DFT results

We ran optB88-vdW on hexagonal Ni<sub>2</sub>Mo<sub>3</sub>O<sub>8</sub> (P6<sub>3</sub>mc) and found that its volume is 11.0 Å³/atom.

When manganese metasilicate clinopyroxene is calculated with SCAN, the volume is 11.5 Å³/atom. Experimentally, it has a volume of 11.39 Å³/atom (diffraction).

When monoclinic NaSb (P2<sub>1</sub>/c) is calculated with revPBE+D3, the volume is 27.3 Å³/atom. As measured, it has a volume of 29.80 Å³/atom (diffraction).

When spinel MnFe2O4 (Fd-3m) is calculated with PBE0, the volume is 11.0 Å³/atom. Experimentally, MnFe2O4 (Fd-3m) has a volume of 10.96 Å³/atom (diffraction).

We ran DFT (r2SCAN) on Ta<sub>2</sub>AlC MAX phase and found that its volume is 14.2 Å³/atom.

When rhombohedral LuFe<sub>2</sub>O<sub>4</sub> (R-3m) is calculated with DFT (r2SCAN), the volume is 12.0 Å³/atom. In experiments on it, the volume is 12.34 Å³/atom (diffraction).

When trigonal Ba<sub>3</sub>Bi<sub>2</sub>TeO<sub>9</sub> (P-3c1) is calculated with revTPSS, the volume is 16.5 Å³/atom. Experiment gives Ba3Bi2TeO9 (P-3c1) a volume of 16.41 Å³/atom (diffraction).

When monoclinic Ba<sub>2</sub>GaSe<sub>4</sub> (P2<sub>1</sub>/c) is calculated with BEEF-vdW, the volume is 32.3 Å³/atom.

We ran DFT (r2SCAN) on monoclinic lanthanum dititanate and found that its volume is 12.8 Å³/atom. Experiment gives it a volume of 12.65 Å³/atom (diffraction).

When barite-type barium chromate is calculated with BEEF-vdW, the volume is 16.5 Å³/atom. In experiments on it, the volume is 15.38 Å³/atom (diffraction).

When cubic HfRh<sub>3</sub> (Pm-3m) is calculated with revPBE, the volume is 15.6 Å³/atom. In the lab, it shows a volume of 14.96 Å³/atom (diffraction).

We ran B3LYP on C40 TaSi2 (P6422) and found that its volume is 14.9 Å³/atom. Experiment gives it a volume of 14.47 Å³/atom (diffraction).

We ran optB88-vdW on 1T-palladium ditelluride and found that its volume is 25.4 Å³/atom. As measured, PdTe2 (P-3m1) has a volume of 23.90 Å³/atom (113 K, diffraction).

When bixbyite-type thulium(III) sulfide is calculated with optB86b-vdW, the volume is 24.1 Å³/atom. In the lab, it shows a volume of 24.35 Å³/atom (diffraction).

When hexagonal NbAu<sub>2</sub> (P6/mmm) is calculated with r2SCAN+rVV10, the volume is 17.0 Å³/atom. As measured, it has a volume of 16.89 Å³/atom (diffraction).

When Ca12Al14O33 (I-4) is calculated with DFT (PBE), the volume is 14.9 Å³/atom.

We ran DFT (r2SCAN) on triclinic copper tungstate (remark: in a magnetic state that probably isn't this functional's lowest, since another run in it finds one of lower formation energy) and found that its volume is 11.2 Å³/atom. Experiment gives it a volume of 11.10 Å³/atom (diffraction).

When tetragonal BaLa<sub>2</sub>ZnO<sub>5</sub> (I4/mcm) is calculated with PBE0, the volume is 15.3 Å³/atom. Experimentally, it has a volume of 15.38 Å³/atom (diffraction).

We ran LAK on CdI2-type MgI2 (P-3m1) and found that its volume is 36.1 Å³/atom. As measured, it has a volume of 34.18 Å³/atom (150 K, diffraction).

We ran vdW-DF3-opt2 on CsNO3 (P31) and found that its volume is 17.0 Å³/atom. As measured, it has a volume of 18.00 Å³/atom (diffraction).

We ran vdW-DF3-opt2 on defect chalcopyrite HgIn<sub>2</sub>Te<sub>4</sub> (I-4) and found that its volume is 35.2 Å³/atom. Measurements on it find a volume of 33.81 Å³/atom (diffraction).

We ran B3LYP on orthorhombic Ba<sub>2</sub>YInSe<sub>5</sub> (Cmc2<sub>1</sub>) and found that its volume is 32.2 Å³/atom. Experiment gives it a volume of 29.37 Å³/atom (153 K, diffraction).

We ran r2SCAN+D4 on hexagonal close-packed yttrium and found that its volume is 33.5 Å³/atom. Experimentally, it has a volume of 33.01 Å³/atom (diffraction).

We ran SCAN on Cu3SbSe4 (I-42m) and found that its volume is 22.5 Å³/atom. Measurements on it find a volume of 22.59 Å³/atom (diffraction).

We ran HSEsol on tetragonal Nd<sub>4</sub>InSbS<sub>9</sub> (P4<sub>3</sub>2<sub>1</sub>2) and found that its volume is 23.4 Å³/atom. Experiment gives Nd4InSbS9 (P43212) a volume of 23.53 Å³/atom (293 K, diffraction).

We ran B3LYP on rhombohedral thallium bismuth sulfide (R-3m) and found that its volume is 29.0 Å³/atom. In the lab, it shows a volume of 26.59 Å³/atom (295 K, diffraction).

When Au (Fm-3m) is calculated with HSEsol, the volume is 17.0 Å³/atom. As measured, Au (Fm-3m) has a volume of 16.96 Å³/atom (diffraction).

We ran OFR2 on zinc-blende CdTe (F-43m) and found that its volume is 34.2 Å³/atom. When it is measured, the volume is 34.01 Å³/atom (diffraction).

When V<sub>2</sub>CAs MAX phase is calculated with r2SCAN+D4, the volume is 11.7 Å³/atom.

When karrooite (magnesium dititanate) (Cmcm) is calculated with PET-OMat (a learned potential that was trained on PBE), at its own relaxed structure and not DFT's, the volume is 11.7 Å³/atom. As measured, it has a volume of 11.37 Å³/atom (diffraction).

We ran HSEsol on cubic Tl<sub>3</sub>TaS<sub>4</sub> (I-43m) and found that its volume is 27.8 Å³/atom. Experimentally, it has a volume of 28.20 Å³/atom (diffraction).

When tetragonal neodymium tetraboride (P4/mbm) is calculated with r2SCAN0, the volume is 10.7 Å³/atom. In experiments on it, the volume is 10.56 Å³/atom (diffraction).